Simulation summary

monoclinic cobaltous arsenate (Co3(AsO4)2) (P21/c) | r2SCAN+U | volume: 11.2 Å³ per atom
monoclinic CaPd3Si2(201) (C2/m) | DFT (r2SCAN) | work function: 3.02 eV
trigonal Sb3Te2S(0001) (P-3m1) | r2SCAN+rVV10 | surface energy: 0.16 J/m²
SrLaAu3 (Cmcm) | DFT (r2SCAN) | formation energy: -0.81 eV per atom
CaCoIn5 (P4/mmm) | DFT (r2SCAN) | magnetic moment: 0.00 μB per atom
hexagonal Nd2Mn3Cu9As7 (P-6) | DFT (r2SCAN) (remark: 4f levels left out) | calculated band gap: 0.00 eV
tetragonal Cu4ZrSe4(110) (I-42m) | DFT (r2SCAN) | surface energy: 0.53 J/m²
hexagonal Ho2CTe(10-12) (P63/mmc) | r2SCAN+rVV10 | surface energy: 1.18 J/m²
trigonal LaMnSbO6 (P312) | DFT (r2SCAN) | volume: 13.2 Å³ per atom
tetragonal Zr3SiO8 (I-42m) | hybrid DFT (HSE06) | calculated least direct gap: 5.86 eV
hexagonal CsMo3S3 (P63/m) | DFT (r2SCAN) | magnetic moment: 0.00 μB per atom
monoclinic strontium selenite (SrSeO3) (P21/m) | the RPA on formation and cohesion (on r2SCAN's orbitals) | cohesive energy by the RPA: 4.37 eV per atom | formation energy by the RPA: -2.12 eV per atom; vs observed: SrSeO3 (phase not stated): formation enthalpy -1051.8 kJ/mol (298.15 K, reaction calorimetry)
monoclinic Cu6CrO8 (C2/m) | r2SCAN+U | density: 6.14 g/cm³ | energy above competing phases: 103 meV/atom | states at Fermi level: 0.24 per eV per atom
hexagonal Y2O2S (P-3m1) | hybrid DFT (HSE06) | calculated band gap: 4.14 eV; vs observed: band gap 4.6 eV
Gd2Be2GeO7 (P-421m) | hybrid DFT (HSE06) | calculated least direct gap: 6.33 eV
monoclinic Zr2CuSi (P21/m) | DFT (r2SCAN) | formation energy: -0.51 eV per atom
GaAlSb2 (R3m), gap: own, wavelength: 589, thickness: 500 | r2SCAN with independent particles and HSEsol's gap, at long wavelengths | long-wave refractive index by independent particles: 3.41 | long-wave birefringence by independent particles: 0.020
Mn3Ga2Al2 (C2/m), (112) surface | DFT (r2SCAN) | surface energy: 1.14 J/m²
ZrMnFe (Amm2) | DFT (r2SCAN) | formation energy: -0.14 eV per atom
orthorhombic LaCu (Pnma) | ab initio molecular dynamics (r2SCAN, at a learned potential's melting point) | volume of the crystal at the calculated melting point, by ab initio dynamics: 25.67 Å³ per atom
orthorhombic Y3Ni2Si2 (Pbcm) | DFT (r2SCAN) (remark: the magnetic order is undecided) | magnetic moment: 0.10 μB per atom
tetragonal ZrAsS(110) (P4/nmm) | r2SCAN+rVV10 | work function: 4.00 eV
ZrP2O6F2 (P-3m1) | HSE06+D3 | volume: 13.7 Å³ per atom
ZrSi2 (Cmcm) | DFT (r2SCAN) | calculated band gap: 0.00 eV; vs observed: band gap 0 eV (metallic, no gap)